According to HSE06@PBE, monoclinic AgAu3S2 (C2/m) has a theoretical E_g of 0.93 eV. At the DFT-r2SCAN level, W3VS7Se (P3m1) shows a theoretical E_g of 0.00 eV. As measured, unstrained V2O3 (C2/c) has a band gap of 0.6 eV (at an unstated temperature). According to DFT-HSE06, corundum V2O3 (+2.4% strain applied along the [0001] axis) has a theoretical E_g of 0.00 eV. At the RPBE level, tetragonal LiCa2YTi4O12 (I4/mmm) (under 4 GPa) shows a theoretical E_g of 2.13 eV. According to DFT-PBE, cubic ordered CuCdAs0.25P0.75 (P-43m) has a theoretical E_g of 0.00 eV. According to DFT-PBEsol, orthorhombic Pd2GeAl (C222) has a theoretical E_g of 0.00 eV. At the HSEsol level, rhombohedral AlCdInO4 (R3m) (under 7.5 GPa) shows a theoretical E_g of 2.62 eV. According to DFT-PBEsol, Co4HfZrNi4 (Cmmm) (on the lattice of Co4HfZrSi4) has a theoretical E_g of 0.00 eV. Measurements on unstrained BN (h-BN, P63/mmc) find a band gap of 6.1 eV. According to HSE06@PBE, w-BN (+1% strain applied along the [0001] axis) has a theoretical E_g of 6.56 eV. At the PBE+D3 level, rhombohedral ordered Mg2Si0.5Ge0.5 (R-3m) (-0.8% (0001) biaxial strain) (remark: doubtful: the gap is so narrow that the bands may be crossed or inverted) shows a theoretical E_g of 0.13 eV. According to HSE06@PBE, tetragonal ZnInAlS4 (I-4) (in the unit cell of ZnGaAlS4) has a theoretical E_g of 3.45 eV. At the PBE0@PBE level, monoclinic ordered Ga0.2Al0.8As (Cm) ([001] axis strained by -3%, remaining dimensions unchanged) shows a theoretical E_g of 2.41 eV. According to DFT-PBEsol, orthorhombic FeCoPdNi (Pmmm) (+3% (100) biaxial strain, out-of-plane dimension fixed) has a theoretical E_g of 0.00 eV. In experiments on unstrained SiC (4H, P63mc), the band gap is 3.3 eV (approximate). According to HSE06@PBE, 4H-SiC (+0.5% strain applied along the [0001] axis) has a theoretical E_g of 3.13 eV. According to DFT-PBEsol, rhombohedral HfSiC2 (R3m) has a theoretical E_g of 1.18 eV. At the DFT-PBE level, monoclinic TaSi3C4 (Pm) (under 3 GPa) shows a theoretical E_g of 0.00 eV.